First-principles data

Task: estimate the DFT-LDA result for LiNaAl2S4 (I-4) (on the lattice of LiAgAl2S4).
Answer: calculated direct band gap 3.647 eV

Task: estimate the DFT (PBEsol) result for Cd₇Se₄Te₃ (R3m, no. 160).
Answer: E_f -0.4 eV per atom

Q: What does r2SCAN+SOC give for Cu₂ZnHfSe₄ (I4̄2m, no. 121) (remark: doubtful)?
A: The m_e* is 0.58 m_e.

Task: estimate the DFT (PBEsol) result for Ca8SnGeP2 (I4/mmm).
Answer: B_0 41 GPa

Q: What does r2SCAN-L give for MgPt2Si2 (C2/m)?
A: The DOS within ~0.2 eV of E_F is 0.272 states/eV per atom.

Task: estimate the HSE06+D3(BJ) result for InGaSSe (P3m1, no. 156).
Answer: volume 24 Å³/atom

Q: What does optB86b-vdW give for GeBi4Te7 (P-3m1) (-3% biaxial strain in the (0001) plane, other dimensions held)?
A: The calculated band-gap energy is 0.4 eV.
When unstrained GeBi4Te7 (layered, alternating Bi2Te3 quintuple and GeBi2Te4 septuple layers, PbBi4Te7 type, P-3m1) is measured, the band gap is 0.17 eV (single crystal, 23 K, ARPES).

Q: What does GAM give for Hf₂Cl₄IBr₃ (P1, no. 1)?
A: The m_e* is 2.42 m_e.

Task: estimate the GW (G0W0 from r2SCAN) result for Cs₂AgI (P4/mmm, no. 123).
Answer: calculated band-gap energy 2.2 eV

Q: What does HSE06 hybrid DFT give for Ir₂CuZn (P4mm, no. 99) (uniaxial [100] strain of +1.5%, laterally clamped) (remark: without LO-TO splitting)?
A: The highest-frequency Γ mode without LO–TO splitting is 215 cm^-1.

Q: What does DFT (PBEsol) give for ScNi₂Ge₂ (I4/mmm, no. 139) (remark: without LO-TO splitting)?
A: The highest-frequency Γ mode without LO–TO splitting is 285 cm^-1.

Q: What does HISS+SOC give for chalcopyrite copper gallium ditelluride?
A: The calculated band-gap energy is 1.6 eV.
Experimentally, it has a band gap of 1.23 eV (chalcopyrite).

Task: estimate the r2SCAN+D3(BJ) result for boron monoselenide (R3̄m, no. 166) (biaxially strained by +0.8% in the (0001) plane).
Answer: volume 16 Å³/atom

Q: What does DFT (PBEsol) give for NaCdIrH₆ (F4̄3m, no. 216) (pressure: 7.5 GPa)?
A: The volume is 8 Å³/atom.

Q: What does PET-MAD-S 1.6 (machine-learned potential) give for TiTaNbMo₃ (Cmm2, no. 35)?
A: The E_f is -0.1 eV per atom.

Q: What does DFT (PBEsol) give for ordered Sr₁.₅Ca₀.₅Li (P4/mmm, no. 123)?
A: The volume is 40 Å³/atom.